Q: What does SOGGA11 give for Ca2MnPd9 (P4/mmm, No. 123)?
A: The average DOS within approximately ±0.4 eV of the Fermi level is 0.849 states/eV per atom, the spin polarisation in the vicinity of the Fermi level is -0.05 % and the largest on-site spin moment is 3.845 Bohr magnetons.

Q: What does HSE give for a neutral vacancy on the Y sublattice in Mg2Si2Y (P4/mmm, No. 123) (30-atom supercell)?
A: The average DOS within approximately ±0.4 eV of the Fermi level is 0.240 states/eV per atom.

Task: estimate the r²SCAN result for TlGaSe2 (I4/mcm).
Answer: mean atomic volume 26.7 Å³/atom
Measurements on it find a volume of 26.01 Å³/atom (diffraction).

Q: What does vdW-DF3-opt2 give for AuBaMg (P-6m2, No. 187)?
A: The average DOS within approximately ±0.4 eV of the Fermi level is 0.753 states/eV per atom.

Task: estimate the r2SCAN+D3(BJ) result for an As substitutional on Te (site 3 of 3) in Hf2Nb2S5Te3 (Pm, No. 6) (1 in every 6 substituted).
Answer: average DOS within approximately ±0.4 eV of the Fermi level 0.419 states/eV per atom

Task: estimate the r2SCAN+SOC result for BaRuY3 (001) (Pmma, No. 51) (film 6.6 angstroms in thickness).
Answer: WF 2.65 eV

Q: What does r²SCAN give for C8Si7Ta (Cm, No. 8)?
A: The average DOS within approximately ±0.4 eV of the Fermi level is 0.145 states/eV per atom.

Q: What does AM05 give for AgAl8Au4Pt3 (P1, No. 1) (remark: doubtful: it includes the strain energy of another functional's geometry)?
A: The ΔEf is -0.54 eV/atom.